Crystal, Space group, System, Theory, Result, experiment
MnFe4PdCo2, Pmmm, -, MACE-MPA-0 (machine-learned potential), bulk modulus 163 GPa, -
tetragonal Co₂Si₂Zr, I4/mmm, +3% (100) biaxial strain, LDA, "density of states within about 0.2 eV of the Fermi level 0.514 states/eV per atom; energy relative to the unstrained cell 25.12 meV/atom; mean in-plane stress, positive in tension 9.877 GPa", -
Ag2AlGaO4, R-3m, -, MACE-MPA-0+D3(BJ) (machine-learned potential), elastic constant C44 25.51 GPa; Poisson's ratio (Hill average) 0.327, -
tetragonal Mo₅Nb₂, I4/mmm, -, PBEsol, lowest optical phonon at the zone centre (negative if imaginary) 84.34 cm⁻¹, -
Sr4CaZn, P4/mmm, -1.2% biaxial strain in the (001) plane, AM05, density of states within about 0.2 eV of the Fermi level 0.905 states/eV per atom, -
C2H9N4O4As, Cc, at 0.5 GPa, HSE06+BSE, binding energy of the lowest direct exciton 2.486 eV; energy of the lowest bright exciton 4.869 eV; refractive index at 589 nm with excitons 1.775, -
hexagonal La₂O₂S, P-3m1, uniaxially strained by -1% along [1-100], HSE06, calculated smallest direct gap 4.376 eV, -
tetragonal MoSe₄Sr, I4₁/amd, -, HSE06, calculated smallest direct gap 1.329 eV; hole mass (harmonic mean over directions) 1.384 m_e, -
tetragonal NiO₆Sr₂W, I4/m, uniaxially strained by +2% along [001], r2SCAN, lattice constant a 5.519 Å; lattice constant c 8.119 Å; density 6.900 g/cm³; mean distance to the nearest neighbour 2.075 Å; shortest distance from O to its first shell of neighbours 1.919 Å; longest distance from O to its first shell of neighbours 2.116 Å, "NiO6Sr2W (tetragonal double perovskite, I4/m): density = 6.97 g/cm³ (powder, nanostructure, 292 K, X-ray density, nanocrystalline, 49 nm crystallites, XRD Rietveld refinement); unstrained NiO6Sr2W (I4/m): a = 5.564, c = 7.902 Å (292 K, powder XRD)"
orthorhombic Se₃Sn₂Sr, Immm, uniaxially strained by -2.4% along [010], r2SCAN, calculated smallest direct gap 0.813 eV, -
RbErS2, R-3m, -1% uniaxial strain along [1-100], SevenNet-0 (machine-learned potential), "energy relative to the unstrained cell 0.521 meV/atom; uniaxial stress, positive in tension -0.608 GPa", -
orthorhombic BrH₃Pb, Cmc2₁, P = 5 GPa, HSE06+D3, volume 15.5 Å³ per atom, -
tetragonal Rh₄Si₆Y, I-42m, -, MS0, density of states within about 0.4 eV of the Fermi level 0.300 states/eV per atom, -
hexagonal AsCuNb₆P, P-6, +1.2% (0001) biaxial strain, PBEsol+DMFT, largest lasting moment of a d shell in the paramagnet 0.112 μB; largest instantaneous moment of a d shell 1.750 μB; mass enhancement of the quasiparticles 1.115, -
rhombohedral As₄Te₃, R-3m, -, OFR2, density of states within about 0.2 eV of the Fermi level 0.085 states/eV per atom, -
monoclinic Au₃In₃Ni₄, P2/m, -, PBEsol, bulk modulus 134 GPa, -